Computed values

Formula, Space group, Case, Functional, Mean atomic volume [Å³/atom], measured
CsCl-type PbSe, -, -, vdW-DF-cx, 26.4, "PbSe (Fm-3m): volume 28.45 Å³/atom (120 K, diffraction)"
WO3, P4/nmm, -1.5% biaxial strain in the (110) plane, MACE-MPA-0 (machine-learned potential), 14.1, unstrained WO3 (P4/nmm): volume 13.83 Å³/atom (diffraction)
cubic AlAs, -, -1% biaxial strain in the (001) plane, DFT (PBE), 23.3, unstrained AlAs (F-43m): volume 22.67 Å³/atom (diffraction)
cubic ZrO2, Fm-3m, at 12 GPa, MACE-MPA-0 (machine-learned potential), 10.9, ZrO2 (Fm-3m) at ambient pressure: volume 11.34 Å³/atom (diffraction)